DFT results

With HSE06, we obtain for CaCu$_{2}$Si$_{2}$N [#69] a volume of 14.9 Å³/atom.
With PET-OMat-S+D3(BJ) (machine-learned potential), we obtain for c-boron nitride (-1% uniaxial strain along [111]) a volume of 5.8 Å³/atom. Experiment gives unstrained BN (F-43m) a volume of 5.91 Å³/atom (diffraction).
Calculations on V2Pd5Pt [I4/mmm] with HSE06 (remark: not the ground state) yield an elastic constant C13 of 138.1 GPa, an elastic constant C33 of 260.4 GPa, an elastic constant C44 of 106.5 GPa, a largest spin moment on one atom of 1.860 μB, a Poisson's ratio (Hill average) of 0.296 and a longitudinal speed of sound in a polycrystal of 4.864 km/s.
With OFR2, we obtain for Zr$_{2}$Fe [#63] a net moment of 0.11 μB/atom.
With PBEsol+U, we obtain for LuNiF$_{6}$ [#148] a largest spin moment on one atom of 2.375 μB.
Calculations on half-Heusler TiIrAs [F-43m] with DD-r²SCANH yield a calculated band gap of 1.54 eV.
Calculations on TiF [R-3m] (at 3 GPa) with HISS yield a calculated band gap of 0.00 eV.
Calculations on ordered In$_{0.25}$Al$_{0.75}$Sb [#25] with r²SCAN+D3(BJ) yield a calculated band gap of 1.26 eV.